1. Rb3Ti3O20P5 (Pca21): HSEsol volume 13.6 Å³/atom
2. Cu2Cs3I5 (Pnma): vdW-DF-cx volume 41.0 Å³/atom [measured: volume 42.61 Å³/atom (diffraction)]
3. ZnAs2 (P21/c): rev-vdW-DF2 volume 23.7 Å³/atom [measured: volume 23.29 Å³/atom (diffraction)]
4. Mo2N (I41/amd): vdW-DF-cx volume 11.8 Å³/atom [measured: volume 11.76 Å³/atom (diffraction)]
5. PdK2Se10 (Pbam): RPBE (remark: it relaxed far from the starting structure) volume 40.3 Å³/atom
6. wurtzite InN (P63mc): PET-OMATPES (a learned potential that was trained on r2SCAN), at its own relaxed structure and not DFT's volume 15.7 Å³/atom [measured: volume 15.39 Å³/atom (diffraction)]
7. CuCa2O3 (Immm): MS2 volume 12.4 Å³/atom [measured: volume 12.56 Å³/atom (diffraction)]
8. spinel Cr2HgS4: DFT-r2SCAN volume 19.6 Å³/atom
9. Hf2SnC MAX phase (P63/mmc): DFT-r2SCAN volume 17.3 Å³/atom
10. V5Ge3 (I4/mcm): revPBE+D3 volume 13.1 Å³/atom [measured: V5Ge3 (P63/mcm): volume 14.23 Å³/atom (diffraction)]
11. TiBr4 (Pa-3): PBE0 volume 47.6 Å³/atom [measured: volume 35.67 Å³/atom (diffraction)]
12. Sn5Ba (P6/mmm): AM05 volume 29.1 Å³/atom
13. Ba6Ge25 clathrate: PBE+D3 volume 24.9 Å³/atom
14. SiS2-type BeBr2: r2SCAN+rVV10 volume 26.2 Å³/atom [measured: volume 26.77 Å³/atom (diffraction)]
15. alpha-USi2: DFT-PBEsol volume 17.5 Å³/atom [measured: volume 18.14 Å³/atom (diffraction)]
16. Ba2HgS5 (Pnma): r2SCAN0 volume 28.0 Å³/atom [measured: volume 27.67 Å³/atom (293 K, diffraction)]
17. orthorhombic GeS2: PET-MAD (a learned potential that was trained on r2SCAN), at its own relaxed structure and not DFT's volume 26.8 Å³/atom [measured: volume 24.82 Å³/atom (diffraction)]
18. iridarsenite (IrAs2) (P21/c): r2SCAN+D3 volume 17.4 Å³/atom [measured: volume 17.34 Å³/atom (diffraction)]
19. Fe2Ta (P63/mmc): MACE-MPA-0 (a learned potential that was trained on PBE), at its own relaxed structure and not DFT's volume 13.2 Å³/atom
20. Ag2RbSbS4 (P3221): B3LYP volume 29.1 Å³/atom [measured: volume 26.49 Å³/atom (diffraction)]
21. B11 AuTi: r2SCAN0 volume 16.6 Å³/atom [measured: AuTi (Pm-3m): volume 17.23 Å³/atom (diffraction)]
22. SnAg2BaS4 (I222): PBE+D3 volume 24.5 Å³/atom [measured: volume 24.78 Å³/atom (diffraction)]
23. α-Co2Si: DFT-r2SCAN volume 10.4 Å³/atom [measured: volume 10.89 Å³/atom (diffraction)]
24. orthorhombic ZrSrO3 (Pnma): vdW-DF2 volume 14.7 Å³/atom [measured: volume 13.79 Å³/atom (diffraction)]
25. Na2Be4B4O11 (P1): revPBE+D3 volume 9.6 Å³/atom
26. orthorhombic CaGeO3 perovskite: revPBE+D3 volume 10.6 Å³/atom [measured: volume 10.32 Å³/atom (diffraction)]
27. higher manganese silicide Mn15Si26: PBE+D3 volume 11.6 Å³/atom [measured: volume 12.18 Å³/atom (diffraction)]
28. Th3P4-type Nd3Te4: RPBE volume 32.1 Å³/atom [measured: volume 29.95 Å³/atom (diffraction)]
29. tetrahedrite Cu12Sb4S13: r2SCANh volume 19.0 Å³/atom [measured: volume 19.00 Å³/atom (295 K, diffraction)]
30. CuP2 (P21/c): BLYP volume 18.3 Å³/atom [measured: volume 16.14 Å³/atom (diffraction)]
31. anglesite (PbSO4) (Pnma): AM05 volume 13.6 Å³/atom
32. orthorhombic Ni4B3: DFT-r2SCAN volume 8.2 Å³/atom [measured: volume 8.36 Å³/atom (diffraction)]